Simulation summary

Q: What does LDA give for the yttrium niobate (001) surface (P2/c, no. 13) (5.3 Å slab)?
A: The calculated VBM–CBM gap is 3.78 eV.
In the lab, bulk YNbO4 (monoclinic fergusonite, C2/c) shows a band gap of 4.55 eV (powder, UV-vis diffuse reflectance).

Q: What does r²SCAN+D4 give for magnesium thioaluminate (R-3m, no. 166)?
A: The calculated VBM–CBM gap is 2.50 eV.
Experimentally, MgAl2S4 (Pnma) has an optical gap of 4.33 eV (at 13 K, by optical absorption, on a single crystal).

Q: What does GGA-PBE give for the (110) surface of CuAlTe2 (I-42d) (6.4 Å film)?
A: The calculated VBM–CBM gap is 0.22 eV.
In experiments on bulk CuAlTe2 (chalcopyrite, I-42d), the band gap is 2.06 eV (300 K).

Task: estimate the GGA-PBE result for the (110) surface of Cs2MoTlF6 (Fm-3m) (10.1 Å film).
Answer: calculated VBM–CBM gap 0.69 eV